First-principles data

AlB2-type yttrium disilicide by vdW-DF3-opt2 → lattice parameter along the a axis 4.088 Å, c lattice constant 3.922 Å [experimental value: a = 3.85, c = 4.14 Å (AlB2 type)]
phenakite-type dilithium tetrafluoroberyllate by r2SCAN → lattice parameter along the a axis 13.257 Å, c lattice constant 8.856 Å [experimental value: a = 13.281, c = 8.888 Å (X-ray diffraction)]
cubic lanthanum(III) oxide by vdW-DF-cx → calculated smallest direct gap 3.64 eV [experimental value: La2O3 (C-form, Ia-3): optical gap = 5.6 eV (film, onset of strong absorption, UV absorption edge)]
V5Ge3 (I4/mcm) by revTPSS → lattice parameter along the a axis 9.485 Å, c lattice constant 4.777 Å [experimental value: a = 9.55, c = 4.83 Å (W5Si3 type)]
Au2Y (I4/mmm) by LAK → formation energy -0.9 eV atom⁻¹ [experimental value: formation enthalpy = -253.8 kJ/mol (high-temperature direct synthesis calorimetry)]
alabandite (manganese monosulfide) by PBE → formation energy -0.5 eV atom⁻¹ [experimental value: formation enthalpy = -214 kJ/mol (298 K, thermochemical tables)]
CaTi2O4-type magnesium chromite by optB86b-vdW → Cr spin magnetic moment ms 2.25 Bohr magnetons [experimental value: MgCr2O4 (I41/amd): ordered moment = 2.08 μB (for Cr, neutron diffraction)]
K2Te (Fm-3m), on the r2SCAN+rVV10 structure by LAK → calculated energy gap 2.6 eV
AuEuSb (P63/mmc) by r2SCAN+rVV10 → lattice parameter along the a axis 4.681 Å, c lattice constant 8.296 Å [experimental value: a = 4.669, c = 8.486 Å]
V4O7 (P-1) by HSE06 (remark: in its own antiferromagnetic order) → net spin moment 0.0 μ_B/atom
LaRhO3 (Pnma) by r2SCAN → lattice parameter along the a axis 5.751 Å, b lattice parameter 7.904 Å, c lattice constant 5.516 Å [experimental value: a = 3.94 Å (perovskite, only a listed, on the paper's own axes)]
skutterudite rhodium triantimonide by LAK → formation energy -0.4 eV atom⁻¹ [experimental value: formation enthalpy = -135.2 kJ/mol (powder, high-temperature direct synthesis calorimetry)]
CuBa2TeO6 (C2/m) by revTPSS → lattice parameter along the a axis 10.230 Å, b lattice parameter 5.720 Å, c lattice constant 10.205 Å, interaxial angle β 108.17 deg
orthorhombic calcium zirconium trioxide (Pnma) by LDA → lattice parameter along the a axis 5.698 Å, b lattice parameter 7.894 Å, c lattice constant 5.493 Å [experimental value: a = 4.02 Å (perovskite, on the paper's own axes)]
trinickel tellurate (R3) by PBE0 → lattice parameter along the a axis 5.103 Å, c lattice constant 13.792 Å [experimental value: a = 5.109, c = 13.767 Å (292 K, X-ray diffraction)]
Dy2Ba3P4S16 (Pbcn) by rev-vdW-DF2 → cell volume per atom 25 A^3/atom [experimental value: volume = 24.72 Å³/atom (293 K, diffraction)]
perovskite potassium trifluorocuprate(II) (I4/mcm) by vdW-DF-cx → cell volume per atom 13 A^3/atom [experimental value: volume = 13.49 Å³/atom (diffraction)]
zinc-blende GaP (F-43m) by PET-OMat, harmonic, on a structure that the potential relaxed and DFT didn't → ωTO(Γ) 346 cm-1 [experimental value: zone-centre TO phonon = 367.3 cm⁻¹ (Raman)]
marcasite-type FeSe2 (Pnnm) by PBE → lattice parameter along the a axis 4.803 Å, b lattice parameter 5.778 Å, c lattice constant 3.599 Å [experimental value: a = 4.783, b = 5.777, c = 3.579 Å (50 K, diffraction, on the paper's own axes)]
LiYF4 (I41/a) by revPBE+D3 → formation energy -3.7 eV atom⁻¹
calcium tantalum gallium silicate (P321) by HSE06 → calculated smallest direct gap 5.99 eV
FePb4Sb6S14 (P21/c) by B3LYP (remark: it relaxed far from the starting structure) → Fe spin magnetic moment ms 3.49 Bohr magnetons
chalcopyrite ZnGeP2 (I-42d) by HSE06 → calculated energy gap 1.9 eV [experimental value: band gap = 2.2 eV]
huntite-type yttrium aluminium borate by optB86b-vdW → vL 9.00 km s⁻¹, shear-wave speed 4.62 km s⁻¹, Debye characteristic temperature 725 K [experimental value: Debye temperature = 820 K (calorimetric, approximate, from specific heat at 1.5-25 K)]
CoGa2O4 (Imma) by revTPSS → formation energy -1.6 eV atom⁻¹
chalcopyrite zinc tin diarsenide by HSE06+D3 → elastic tensor component C33 102 GPa, elastic tensor component C44 48.9 GPa, elastic tensor component C66 48.8 GPa
beta-trigermanium tetranitride (P63/m) by PBEsol → lattice parameter along the a axis 8.057 Å, c lattice constant 3.084 Å [experimental value: a = 8.028, c = 3.077 Å (β)]
ZnCs2Ge3Se8 (P212121), structure from r2SCAN with the rVV10 vdW correction by G0W0 from r2SCAN → calculated energy gap 2.8 eV [experimental value: band gap = 2.31 eV (orthorhombic)]
perovskite europium manganite by optB88-vdW → lattice parameter along the a axis 5.424 Å, b lattice parameter 7.660 Å, c lattice constant 5.407 Å [experimental value: a = 5.866, b = 7.448, c = 5.34 Å (diffraction, on the paper's own axes)]
cerussite (PbCO3) (Pnma) by PBE → formation energy -1.4 eV atom⁻¹ [experimental value: formation enthalpy = -700 kJ/mol (cerussite, 298 K)]
In2BaO4 (P21/c), r2SCAN-optimized structure by B3LYP → calculated energy gap 3.0 eV [experimental value: band gap = 2.8 eV (monoclinic, powder, diffuse reflectance)]
chalcopyrite ZnSnP2 (I-42d) by HSE06 → calculated energy gap 1.7 eV [experimental value: band gap = 1.45 eV (298 K)]